GGA-PBE gives monoclinic K$_{4}$AuInSn$_{3}$ [Cc, No. 9] an E$_{form}$ of -0.33 eV/atom.

r2SCAN+rVV10 predicts that tetragonal AgIn$_{2}$AsSe$_{2}$ [I$\bar{4}$m2, No. 119] has an E$_{form}$ of -0.44 eV/atom.

r2SCAN+rVV10 gives tetragonal BaAg$_{2}$SiSe$_{4}$ [I$\bar{4}$2m, No. 121] an E$_{form}$ of -0.92 eV/atom.

rev-vdW-DF2 predicts that CuBr-IV [P4/nmm] has an E$_{form}$ of -0.24 eV/atom. When CuBr (F-43m) is measured, the formation enthalpy is -104.6 kJ/mol (298 K).

r2SCAN+U+rVV10 gives VReF6 [R-3] an E$_{form}$ of -2.59 eV/atom.

r2SCAN+U gives orthorhombic K$_{2}$CrOF$_{5}$ [Cmcm, No. 63] an E$_{form}$ of -2.74 eV/atom.

GGA-PBE predicts that LiLa2DyS5 [Cmc21] has an E$_{form}$ of -2.02 eV/atom.

r²SCAN gives cubic Ba$_{2}$InReO$_{6}$ [Fm$\bar{3}$m, No. 225] an E$_{form}$ of -2.39 eV/atom.

r²SCAN gives monoclinic RhNaK₂F₆ [No. 9] an E$_{form}$ of -2.57 eV/atom.

HSEsol predicts that monoclinic Bi$_{2}$IBr [C2/m, No. 12] has an E$_{form}$ of -0.41 eV/atom.

r2SCAN+rVV10 predicts that trigonal Pd$_{2}$ZrO$_{6}$ [P$\bar{3}$1m, No. 162] has an E$_{form}$ of -1.55 eV/atom.

r2SCAN+rVV10 gives tetragonal Cr$_{3}$Ni$_{2}$Si [I4$_{1}$/a, No. 88] an E$_{form}$ of -0.21 eV/atom.

r²SCAN predicts that rhombohedral ThCoNi$_{4}$ [R$\bar{3}$m, No. 166] has an E$_{form}$ of -0.30 eV/atom.

r²SCAN gives rock-salt ScSb [Fm-3m] (no spin) an E$_{form}$ of -1.12 eV/atom. In the lab, ScSb (Fm-3m) shows a formation enthalpy of -1.161 eV/atom (298 K, direct synthesis calorimetry).

r²SCAN gives orthorhombic Mg$_{2}$Ag [Imma, No. 74] an E$_{form}$ of -0.12 eV/atom.

r²SCAN predicts that trigonal CaMgMnN$_{2}$ [P$\bar{3}$m1, No. 164] has an E$_{form}$ of -0.85 eV/atom.